Task: estimate the optB88-vdW result for Ti6AgSn2 (space group P-62m) (remark: doubtful: it includes the strain energy of another functional's geometry).
Answer: E$_{form}$ -0.02 eV atom⁻¹

Task: estimate the PET-OMAD-S (machine-learned potential) result for CuGaSTe (space group I2$_{1}$2$_{1}$2$_{1}$).
Answer: E$_{form}$ -0.37 eV atom⁻¹

Task: estimate the HSE06 hybrid DFT result for Sc$_{3}$GaN$_{4}$ (space group I4/mmm).
Answer: D$_{calc}$ 4.967 g/cc, average nearest-neighbour interatomic distance 2.193 Å, lattice constant a 4.449 Å, lattice parameter c 8.802 Å and mean bond length between the Ga site and its 6 nearest neighbours 2.207 Å

Q: What does DFT-LDA give for HfWSe$_{2}$Te$_{2}$ (space group P3m1)?
A: The N(E) within ~0.2 eV of E$_{F}$ is 0.327 states/eV per atom.

Q: What does MACE-MPA-0 (machine-learned potential) give for Ti6Al2O (space group Fm-3m)?
A: The minimum optical phonon frequency ω$_{min}$ at the Γ point (imaginary modes negative) is 127.6 cm-1.

Task: estimate the optB88-vdW result for HfZrTi$_{2}$N$_{4}$ (space group Cmmm).
Answer: N(E) within ~0.2 eV of E$_{F}$ 0.437 states/eV per atom

Q: What does r2SCAN meta-GGA give for Ti2CSi (space group P63/mmc) (+0.5% biaxial strain in the (0001) plane)?
A: The strain energy E$_{s}$ is 0.707 meV/atom and the mean in-plane normal stress in the tension-positive convention is 1.675 GPa.

Task: estimate the r2SCAN meta-GGA result for KIn$_{2}$ (space group Imma).
Answer: E$_{form}$ -0.27 eV atom⁻¹

Q: What does DFT (PBEsol) give for YAlSn (space group P$\bar{6}$m2) (with the lattice vectors of LaAlSn)?
A: The calculated energy gap is 0.00 eV.

Q: What does DFT (PBEsol) give for Nb$_{3}$Mo$_{2}$WB$_{6}$ (space group C2)?
A: The bulk modulus is 307 GPa.

Experimentally, BaSnO3 (Pm-3m) has a band gap of 3.15 eV (powder, diffuse reflectance).
Task: estimate the DD-r²SCANH result for BaSnO3 (space group R-3c).
Answer: calculated energy gap 3.72 eV

Q: What does DFT (PBEsol) give for PdCu$_{5}$ (space group P$\bar{6}$2m) (with the lattice vectors of PdZn$_{5}$)?
A: The resistivity ρ at 300 K is 4.9 μΩ-cm.

Q: What does HSE06 hybrid DFT give for InGaSbAs (space group Pm) (remark: doubtful: it includes the strain energy of another functional's geometry)?
A: The E$_{form}$ is -0.28 eV atom⁻¹.

Task: estimate the DFT (PBEsol) result for K$_{2}$LaBiTe$_{4}$ (space group P2/m).
Answer: bulk modulus 27 GPa

In the lab, HfPd3 (P63/mmc) shows a volume of 15.57 Å³/atom (diffraction).
Q: What does PET-OMAD-S (machine-learned potential) give for HfPd$_{3}$ (space group Pm$\bar{3}$m)?
A: The mean atomic volume is 15.5 Å³ per atom.

Q: What does r²SCAN+rVV10 give for Ti$_{2}$IrNiCu$_{2}$Al$_{2}$ (space group P$\bar{4}$m2) (remark: doubtful: it includes the strain energy of another functional's geometry)?
A: The E$_{form}$ is -0.61 eV atom⁻¹.

Q: What does DFT (PBEsol) give for TaMo5Rh2 (space group P-4m2)?
A: The E$_{form}$ is -0.07 eV atom⁻¹.

Q: What does MS0 give for In$_{2}$Al$_{4}$AsPSb$_{4}$ (space group Cm)?
A: The mean atomic volume is 28.6 Å³ per atom.

Task: estimate the r2SCAN meta-GGA result for Pb$_{4}$SnS$_{3}$Se$_{2}$ (space group Imm2) (-3% biaxial strain in (100), no Poisson relaxation).
Answer: minimum optical phonon frequency ω$_{min}$ at the Γ point (imaginary modes negative) -96.65 cm-1

As measured, LaScO3 (Pnma) has a refractive index of 2.11 (film, ellipsometry at 400 nm).
Q: What does DFT (PBEsol) give for orthorhombic perovskite LaScO$_{3}$ (+2.4% [010] uniaxial strain)?
A: The minimum optical phonon frequency ω$_{min}$ at the Γ point (imaginary modes negative) is 90.39 cm-1, the average high-frequency dielectric constant is 5.067 and the n$_{avg}$ (long-wavelength limit, mean over directions) is 2.251.

Q: What does RS-DDH give for KNa2P (space group Pmmn) (+1.5% biaxial strain in the (001) plane)?
A: The calculated energy gap is 1.06 eV.

Task: estimate the HSE06 hybrid DFT result for Ti$_{4}$Fe (space group I4/m) (12 GPa).
Answer: N(E) within ~0.2 eV of E$_{F}$ 0.798 states/eV per atom

Task: estimate the r²SCAN+rVV10 result for HfTiSe$_{4}$ (space group C2/m) (with the lattice vectors of HfSnSe$_{4}$) (remark: without LO-TO splitting).
Answer: maximum zone-center phonon frequency (no LO-TO splitting) 246 cm-1

Task: estimate the DFT (PBEsol) result for Sc$_{2}$InAl$_{2}$N$_{5}$ (space group R$\bar{3}$m).
Answer: hole effective mass (harmonic mean over directions) 0.609 m0, Voigt–Reuss–Hill shear modulus 148.5 GPa, aggregate Young's modulus Y (VRH) 363.9 GPa, C$_{11}$ 433.9 GPa and C$_{12}$ 128.3 GPa

Q: What does PET-OMat-S (machine-learned potential) give for SnGe (space group C2/m) (2 GPa) (remark: without LO-TO splitting)?
A: The maximum zone-center phonon frequency (no LO-TO splitting) is 263 cm-1.

Q: What does DFT (PBEsol) give for NaInCl$_{4}$ (space group I$\bar{4}$) (remark: without LO-TO splitting)?
A: The maximum zone-center phonon frequency (no LO-TO splitting) is 316 cm-1.

Q: What does HISS give for CsK$_{3}$H$_{4}$ (space group I4/mmm) (+2.4% biaxial strain in (001), no Poisson relaxation)?
A: The calculated energy gap is 4.00 eV.

Q: What does AM05 give for CoGeSi (space group P2$_{1}$/m)?
A: The E$_{form}$ is -0.32 eV atom⁻¹.

Task: estimate the DFT (PBEsol) result for TaMo$_{2}$SiC$_{4}$ (space group P3m1).
Answer: mean atomic volume 12.3 Å³ per atom

Task: estimate the DFT-LDA result for CaSrBa2C4O12 (space group Pm).
Answer: calculated energy gap 4.43 eV

Q: What does HSE06+D3(BJ) give for C$_{2}$H$_{3}$AgClN (space group P2$_{1}$/m) (1.5 GPa)?
A: The calculated energy gap is 4.37 eV.

Q: What does DFT (PBEsol) give for ScRhNiCu (space group F-43m)?
A: The E$_{form}$ is -0.38 eV atom⁻¹.